VO$_2$ (#12), using the MnO$_2$ cell parameters by MS0 → DOS within ~0.2 eV of E$_F$ 0.236 states/eV per atom, degree of spin polarisation around E$_F$ 100 %, max. atomic spin moment m$_s$ 1.314 Bohr magnetons
monoclinic BaBiO$_3$ (#12), uniaxial [001] strain of +4.5% by DFT-LDA → cell volume per atom 16.6 Å^3/atom; vs expt.: unstrained BaBiO3 (C2/m): volume 16.35 Å³/atom (diffraction)
CdBiAsO$_5$ (#2) by r2SCAN meta-GGA (remark: doubtful) → hole effective mass m$_h$* harmonically averaged over directions 2.588 m₀
BaCO$_3$ (#155) by r2SCAN meta-GGA → cell volume per atom 17.0 Å^3/atom; vs expt.: BaCO3 (Pnma): volume 15.23 Å³/atom (298 K, diffraction)
Ti2PSb (P63/mmc), +2% uniaxial strain along [11-20], other dimensions held by HSE06 hybrid DFT → theoretical E$_g$ 0.00 eV
Au$_2$InBi$_2$ (#194) by PET-OMAD-S (machine-learned potential) → formation enthalpy -0.05 eV/atom
L12 USn$_3$ by r2SCAN meta-GGA (remark: not the ground state; doubtful) → bulk modulus 61 GPa
Ti2WP2 (P4/mbm) by vdW-DF2 → DOS within ~0.2 eV of E$_F$ 0.634 states/eV per atom